Simulation summary

Calculations on δ-tungsten mononitride (space group No. 187) with rSCAN yield a DOS near EF (about ±0.2 eV) of 0.513 states/eV per atom and a ⟨vF⟩ of 7.086 10⁵ m/s.
Calculations on fluorite-type PtAl2 (space group Fm-3m) with PET-OMat-S (machine-learned potential) yield a cell volume per atom of 17.6 Å³/atom. In the lab, it shows a volume of 17.20 Å³/atom (diffraction).
With WC, we obtain for YGaAl2N4 (space group P3m1) an average electron effective mass of 0.22 m0.
With r2SCAN+rVV10, we obtain for GeSn2C2 (space group Imm2) (at 1.5 GPa) (remark: doubtful: the average over energy may be far from the value at the Fermi level itself, and can even change the other way) a DOS near EF (about ±0.2 eV) of 0.286 states/eV per atom.